Computed values

orthorhombic tungsten carbide WC [Immm] ((110) biaxial strain, ε∥ = -1.5%) was studied in GGA-PBE, where its electronic density of states near the Fermi level (within about 0.4 eV) equals 0.492 states/eV per atom. Within GGA-PBEsol, hexagonal antiperovskite LiBa₃N is found to have an average volume per atom of 39 Å^3/atom. A neutral Ga vacancy (site 1 of 3) in Ga3AlO6 [Cm] (30-atom cell) was studied in r2SCAN+D3(BJ)-ATM, where its M_tot per cell equals 3 μB and its maximum site-projected spin moment equals 0.533 μB. A (010) slab of monoclinic O7 Sc2 Si1 Ti1 [Cm] (film thickness 13.0 Å) was studied in HSE, where its computed energy band gap equals 5.6 eV. HfGeSi4N8 [Pm] was studied in PET-OMat-S+D3(BJ) (machine-learned potential), where its heat of formation equals -1.0 eV/atom. Within GGA-PBE, CuZnS2 [Pmc21] is found to have a lattice constant a of 3.727 Å, a lattice parameter b of 6.505 Å, a length of lattice vector c of 6.268 Å, a crystal density of 4.219 g cm⁻³, an average nearest-neighbour interatomic distance of 2.290 Å and a min. internuclear distance of 2.271 Å. Within GGA-PBEsol, the point defect Al_Fe (3-fold site) in rhombohedral scandium bismuth iron oxide ScBiFe₂O₆ [R3] (1 out of 8) (remark: doubtful: it includes the strain energy of another functional's geometry) is found to have a substitutional energy of -3.9 eV. Within AM05, orthorhombic tungsten carbide W₂C [Pbcn] is found to have an electronic density of states near the Fermi level (within about 0.4 eV) of 0.466 states/eV per atom. Within HSE06@PBE, an ultrathin sheet of S5 Se1 Sn3 (remark: doubtful) is found to have a CBM depth below vacuum of 4.8 eV. Within PBE+D3(BJ), the neutral point defect Hfᵢ in monoclinic Hf1 S2 Se2 Sn1 [Pm] (24-site supercell) is found to have a maximum host-atom displacement of 0.404 Å. Within GGA-PBE, Mn substituting for Mo in MoGeSi [I4mm] (1 in 9) is found to have a lattice constant a of 3.265 Å, a length of lattice vector c of 8.061 Å, a mean dopant-site bond length (CN = 10) of 2.646 Å and a volume change per atom of -1.007 %. Within PET-OMat-S (machine-learned potential), the (100) surface of Ca2Sb [I4/mmm] (9.4 Å film) is found to have an E_surf of 0.5 J m⁻². Nb4TaC3N2 [Amm2] was studied in r²SCAN (remark: doubtful: it includes the strain energy of another functional's geometry), where its energy relative to the composition-weighted average of Nb₄TaN₅ and Nb₄TaC₅ in their Amm2 forms equals -21.39 meV/atom. A neutral Li interstitial in Al3PAs2 [I-4m2] (30-atom cell) was studied in r²SCAN, where its maximum host-atom displacement equals 0.058 Å. The neutral point defect Si_W in tetragonal ordered W₀.₅Mo₀.₅Ge₀.₅Si₁.₅ [P4mm] (24-site supercell) was studied in PW91, where its electronic density of states near the Fermi level (within about 0.4 eV) equals 0.280 states/eV per atom. Within r2SCAN+rVV10, an ultrathin sheet of orthorhombic indium iodide InI [Cmcm] (3-layer-thick film) is found to have an ionization potential (IP) of 4.9 eV. Within GGA-PBEsol, a (112̄0) slab of alpha-Ta₂C [P3̄m1] (film thickness 4.6 Å) is found to have an electronic density of states near the Fermi level (within about 0.2 eV) of 0.763 states/eV per atom. A (110) slab of tetragonal Co-Pt-Ni compound CoPt₃Ni₂ [P4/mmm] (film thickness 3.8 Å) was studied in GGA-PBEsol, where its net magnetic moment μ equals 0.8 Bohr magnetons per atom. Within PBE+D3(BJ), the point defect Cl_Te (next to 3 In and 3 Sb) in a sheet of In1 Sb1 Te3 (1 out of 12) (remark: doubtful: it includes the strain energy of another functional's geometry) is found to have a substitutional energy of -1.0 eV. Within DFT-LDA, a neutral Se vacancy (site 1 of 2) in Mo2SSeTe2 [P3m1] (36-atom cell, from the pure elements) (remark: doubtful: it includes the strain energy of another functional's geometry) is found to have a formation enthalpy of 3.5 eV. The point defect Hg_In (site 1 of 7) in rhombohedral As6 In7 Sb1 [R3m] (dopant: Hg, 14.3%) was studied in GGA-PBEsol (remark: doubtful), where its M_tot per cell equals 0.238 μB and its maximum site-projected spin moment equals 0.096 μB. Within GGA-PBE, a (101̄0) slab of rhombohedral Rh-Co compound RhCo [R3̄m] (film thickness 4.6 Å) is found to have a net magnetic moment μ of 1.4 Bohr magnetons per atom. Within GGA-PBEsol, MgCdZn2O4 [Amm2] is found to have an average volume per atom of 13 Å^3/atom. Within HSE06@PBE, an ultrathin sheet of orthorhombic Br1 In1 O1 [Pmmn] (1-layer) is found to have a computed minimum direct band gap of 3.499 eV. C [R-3m] was studied in DFT-LDA, where its average volume per atom equals 9 Å^3/atom. In experiments on C (Fd-3m), the volume is 5.67 Å³/atom (323 K, diffraction). Within PBE0, diamond cubic Si [Fd3̄m] is found to have a computed energy band gap of 2.0 eV. Measurements on it find a band gap of 1.12 eV (adamantine, 300 K). Within MACE-MPA-0 (machine-learned potential), orthorhombic tridymite (SiO2) [C2221] is found to have a heat of formation of -3.0 eV/atom. As measured, SiO2 (cristobalite) has a formation enthalpy of -3.142 eV/atom (298 K). The neutral point defect V_Nb in orthorhombic potassium niobium oxide KNbO₃ [Amm2] (30-site supercell) was studied in GGA-PBEsol (remark: doubtful: it relaxed to a cell whose proportions differ from the given one's by over 8%), where its M_tot per cell equals 1 μB and its maximum site-projected spin moment equals 0.301 μB. Within GGA-PBEsol, a (112̄0) slab of hexagonal C1 Ge1 Si2 [P6₃mc] (film thickness 8.6 Å) is found to have a CBM depth below vacuum of 4.3 eV. Within r2SCAN+rVV10, the neutral point defect V_Si (next to 4 Mo, 5 Si and 1 Ta) in orthorhombic tantalum tungsten molybdenum silicide TaWMo₂Si₈ [Pmmm] (24-site supercell) is found to have an electronic density of states near the Fermi level (within about 0.4 eV) of 0.318 states/eV per atom. The (010) surface of PtNi2Al3 [Cmmm] (12.3 Å film) was studied in GGA-PBEsol, where its E_surf equals 1.8 J m⁻². A (112̄0) slab of delafossite AgGaO₂ [R3̄m] (film thickness 9.0 Å) was studied in GGA-PBEsol, where its ionization potential (IP) equals 5.3 eV.